Simulation summary

Formula, Symmetry, System, Theory, Remark, Result, experiment
ilmenite lithium niobate(0001) slab, -, 9.5 Å film, MACE-MPA-0+D3(BJ) (machine-learned potential), -, surface energy 0.69 J/m², -
GaAl2P3, Imm2, "(010) surface, 17.4 Å film", PBEsol, -, mean distance to the nearest neighbour 2.351 Å; distance between the film's outermost nuclei 15.86 Å; shortest distance between two atoms 2.321 Å, -
Mo2Se3Te, P3m1, "tungsten at the molybdenum position (next to 6 Se), 1 in 8", HSE06@PBE, -, calculated widest gap near the Fermi level 1.058 eV; calculated gap between filled and empty levels 1.058 eV, "Mo2Se3Te (alloy, P63/mmc): optical gap = 1.42 eV (1 layer, photoluminescence peak)"
Na2MnN2(11-20) slab, P-3m1, 5.9 Å film, PBEsol, doubtful, work function 2.04 eV, -
BaCoNiAs2(100) slab, I-4m2, 6.1 Å film, PBEsol, -, density of states within about 0.2 eV of the Fermi level 0.568 states/eV per atom; largest spin moment on one atom 0.001 μB, -
HfZr3O8, C2/m, -, SevenNet-l3i5 (machine-learned potential), -, energy of formation -3.35 eV per atom, -
Hg2TeSe, P-4m2, -, PBE, doubtful: it includes the strain energy of another functional's geometry, energy of mixing from HgTe and HgSe in the F-43m structure 10.63 meV/atom, -
Rb2KScH6(110) slab, Fm-3m, 9.7 Å film, PBE, -, surface energy 0.28 J/m², -
NaAlAsI, Fmmm, "(110) surface, 5.9 Å film", PBE, -, mean distance to the nearest neighbour 2.622 Å; distance between the film's outermost nuclei 5.046 Å; shortest distance between two atoms 2.335 Å, -
Mg2Zn3O5, C2/m, "F substituting for O (site 1 of 3), 1 in 15", PBE, -, calculated widest gap near the Fermi level 1.368 eV; calculated gap between filled and empty levels 0.000 eV, "Zn0.6Mg0.4O (alloy, wurtzite, P63mc): optical gap = 4.35 eV (film, 298 K, approximate, excitonic absorption edge, barrier layers, optical transmittance)"
MgO, Fm-3m, "(110) surface, 8.9 Å film", PBE0@PBE, -, electron affinity 1.99 eV, MgO (Fm-3m): electron affinity = 1.2 eV
rock-salt SnSe, Fm-3m, "(001) surface, 6.0 Å film", HSE06, -, ionization potential 4.57 eV, "SnSe (orthorhombic (GeS-type, Pnma)): ionisation energy = 4.92 eV ((100) face, XPS secondary cut-off)"
tribarium silicate, I4/mcm, -, MACE-MPA-0 (machine-learned potential), -, volume 17.5 Å³ per atom, volume = 16.62 Å³/atom (diffraction)
ReAg2Cl6, R-3, "sheet, 1 layer", HSE06@PBE, -, largest spin moment on one atom 2.165 μB, -
α-cristobalite SiO2, P43212, "(100) surface, 10.2 Å film", Vashishta (force field), -, surface energy 0.30 J/m², "SiO2 (amorphous): mean surface energy = 0.26 J/m² (296 K, total surface energy (enthalpy), heat of solution)"
MgZnSe2(11-20) slab, P3m1, 8.2 Å film, MACE-MPA-0+D3(BJ) (machine-learned potential), -, surface energy 0.54 J/m², -